rhombohedral Y2ScGaN4 [#160], (11-20) slab, 6.6 Å thick film by HSE06 -> theoretical smallest valence-to-conduction band gap at the same k-point 2.046 eV
alpha-quartz germania [#152], (0001) slab, 5.6 Å thick film by PBEsol -> theoretical smallest valence-to-conduction band gap at the same k-point 2.239 eV; vs experiment: bulk GeO2 (hexagonal, quartz type, P3121): band gap = 6.6 eV
trigonal Pb6S5Se [#164], (10-10) slab, 10.9 Å thick film by HSE06 -> theoretical smallest valence-to-conduction band gap at the same k-point 1.280 eV
InGaSe2 [Cm] by HSE06@PBE -> theoretical smallest valence-to-conduction band gap at the same k-point 1.098 eV
orthorhombic auric sulfide [#43] by HSE06 (remark: doubtful: the step to a band edge, which was taken from another method's bands, may not hold here) -> theoretical smallest valence-to-conduction band gap at the same k-point 0.813 eV
orthorhombic ordered SnS0.5Se0.5 [#26], two-dimensional (2D) nanosheet, 3-layer by LDA -> theoretical smallest valence-to-conduction band gap at the same k-point 0.906 eV
Zn5S2Se2Te [Imm2], (100) surface, 6.0 Å film by PBE -> theoretical smallest valence-to-conduction band gap at the same k-point 1.821 eV
CdCl2-type cadmium(II) bromide, two-dimensional (2D) nanosheet, 3-layer by PBE+D3(BJ) -> theoretical smallest valence-to-conduction band gap at the same k-point 2.964 eV; vs experiment: bulk CdBr2 (R-3m): band gap = 4.5 eV
CdCl2 [R-3m], sheet, 2 layers by HSE06@PBE -> theoretical smallest valence-to-conduction band gap at the same k-point 5.048 eV; vs experiment: bulk CdCl2 (R-3m): band gap = 6.4 eV (single crystal, near-normal-incidence reflectance)
trigonal InAlPAs [#156], (11-20) slab, 8.2 Å thick film by HSE06@PBE -> theoretical smallest valence-to-conduction band gap at the same k-point 2.143 eV
CuPt-ordered InGaSb2 [R3m], (11-20) surface, 6.8 Å film by PBE -> theoretical smallest valence-to-conduction band gap at the same k-point 0.461 eV; vs experiment: bulk Ga0.5In0.5Sb (alloy, F-43m): band gap = 0.43 eV
trigonal Ga2AlP2As [#156], (11-20) slab, 7.9 Å thick film by HSE06@PBE -> theoretical smallest valence-to-conduction band gap at the same k-point 2.230 eV